| Compound | Symmetry | System | measured | Theory | Remark | Result |
|---|---|---|---|---|---|---|
| orthorhombic CsInTe2 | Ama2, No. 40 | - | CsInTe2 (C2/c): volume 42.56 Å³/atom (293 K, diffraction) | HSE06 | - | cell volume per atom 52 A^3/atom |
| trigonal Au2In2Bi | P-3m1, No. 164 | - | - | GGA-PBEsol | - | cell volume per atom 24 A^3/atom |
| orthorhombic TaRuP | Pnma, No. 62 | - | - | AM05 | - | N(E) within ~0.4 eV of EF 0.356 states/eV per atom |
| monoclinic ordered Cs0.5Rb1.5CuSn | Pm, No. 6 | - | - | HSE03 | - | calculated VBM–CBM gap 0.0 eV |
| HgSnAs2 | Cm | - | - | MS-B86bl | doubtful: it includes the strain energy of another functional's geometry | formation energy from the elements 0.0 eV atom⁻¹ |
| trigonal ordered Ga0.5Al0.5Sb | P3m1, No. 156 | - | - | HSE06 | - | CBM effective mass 0.11 m_0 |
| trigonal SnZrS3Te | P3m1, No. 156 | - | - | LAK | - | N(E) within ~0.2 eV of EF 0.253 states/eV per atom |
| cubic RbFeCl3 | Pm-3m, No. 221 | under uniaxial strain of +0.75% in the [001] direction | - | PBEsol+DMFT | - | long-time d-shell moment in the paramagnet (maximum over sites) 3.836 μ_B; max. instantaneous d moment 3.857 μ_B |